Q: What does PET-MAD-S 1.6 (machine-learned potential) give for F4LiRh (No. 65)?
A: The volume is 11.1 Å³ per atom.

Q: What does DFT (PBEsol) give for AlHfNiRu (No. 216)?
A: The volume is 14.4 Å³ per atom.

Q: What does HSE06 hybrid DFT give for AsBaHHg (No. 129) (-0.5% (001) biaxial strain) (remark: doubtful: it relaxed to a cell whose proportions differ from the given one's by over 8%)?
A: The volume is 23.0 Å³ per atom.

Measurements on As2S3 (P21/c) find a volume of 23.38 Å³/atom (diffraction).
Task: estimate the rVV10 result for As2S3 (No. 62).
Answer: volume 22.7 Å³ per atom

Task: estimate the DFT (PBEsol) result for C4GeSi3Ta2 (No. 119) (-3% (110) biaxial strain).
Answer: volume 13.2 Å³ per atom

Q: What does r2SCAN meta-GGA give for Mo5Nb2Ta (No. 139)?
A: The volume is 16.4 Å³ per atom.

Q: What does HSE03 give for AlHf2Si2 (No. 71) (+1.6% (010) biaxial strain)?
A: The volume is 17.0 Å³ per atom.

Q: What does r2SCAN meta-GGA give for CN4Nb4Ti (No. 156)?
A: The volume is 10.8 Å³ per atom.

Q: What does r2SCAN meta-GGA give for GaAl3As2PSb (Pm) (-0.5% biaxial strain in the (001) plane)?
A: The volume is 23.6 Å³ per atom.

Task: estimate the PET-OMat-S (machine-learned potential) result for Ge5Sn (No. 4).
Answer: volume 23.3 Å³ per atom

When unstrained Ca3SnO (Pm-3m) is measured, the volume is 22.59 Å³/atom (diffraction).
Task: estimate the r2SCAN0 result for antiperovskite Ca3SnO (Pm-3m) (-1.5% uniaxial strain along [111]).
Answer: volume 22.1 Å³ per atom

Q: What does DFT (PBEsol) give for CuGe4SSe4 (No. 160)?
A: The volume is 21.0 Å³ per atom.

Q: What does rSCAN give for ScHfIrCu (F-43m)?
A: The volume is 16.9 Å³ per atom.

Q: What does DFT (PBEsol) give for IrIn2 (C2/m) (+4.5% biaxial strain in the (001) plane)?
A: The volume is 20.5 Å³ per atom.

Q: What does HSE06 hybrid DFT give for NiSe4W (No. 13)?
A: The volume is 18.7 Å³ per atom.

Task: estimate the PET-OMat-S (machine-learned potential) result for CuLaNiSc (No. 38).
Answer: volume 20.5 Å³ per atom

Task: estimate the MS1 result for VCuAl (I4mm).
Answer: volume 13.1 Å³ per atom

Q: What does PET-OMat-S (machine-learned potential) give for Ni3Ti2 (No. 12)?
A: The volume is 12.8 Å³ per atom.

Task: estimate the r2SCAN meta-GGA result for GaN4Sc2Y (No. 6).
Answer: volume 13.9 Å³ per atom

Task: estimate the HSE06 hybrid DFT result for MoNbSi (No. 69).
Answer: volume 15.1 Å³ per atom

Q: What does r2SCAN meta-GGA give for cubic F6MgZr?
A: The volume is 15.8 Å³ per atom.

Task: estimate the r2SCAN meta-GGA result for RbSiH2 (C2) (+2% biaxial strain in the (100) plane).
Answer: volume 24.8 Å³ per atom

Q: What does DFT-LDA give for At3Tl2 (No. 141)?
A: The volume is 38.7 Å³ per atom.

Q: What does r2SCAN meta-GGA give for Ta3VPd4 (I4mm)?
A: The volume is 15.9 Å³ per atom.

Q: What does PET-OMAD-S+D3(BJ) (machine-learned potential) give for Ag2Hg2P2S3Se5 (No. 1)?
A: The volume is 21.6 Å³ per atom.

Q: What does MACE-MPA-0+D3(BJ) (machine-learned potential) give for delafossite YCuO2 (R-3m)?
A: The volume is 15.6 Å³ per atom.

Task: estimate the HSEsol+SOC result for Ti2Au2NiCuZn2 (P-4m2).
Answer: volume 14.2 Å³ per atom

Task: estimate the r2SCAN meta-GGA result for Ga2Na2S3Se (No. 5).
Answer: volume 23.6 Å³ per atom

Task: estimate the DFT-LDA result for MgCN2 (R-3m) (-2% uniaxial strain along [11-20]).
Answer: volume 10.4 Å³ per atom

Q: What does PET-OMat-S (machine-learned potential) give for AgAlCuIr (No. 216)?
A: The volume is 14.3 Å³ per atom.

Task: estimate the AM05 result for Al2OS7W2 (No. 44).
Answer: volume 17.8 Å³ per atom

Q: What does DFT (PBEsol) give for BRh (No. 109)?
A: The volume is 10.1 Å³ per atom.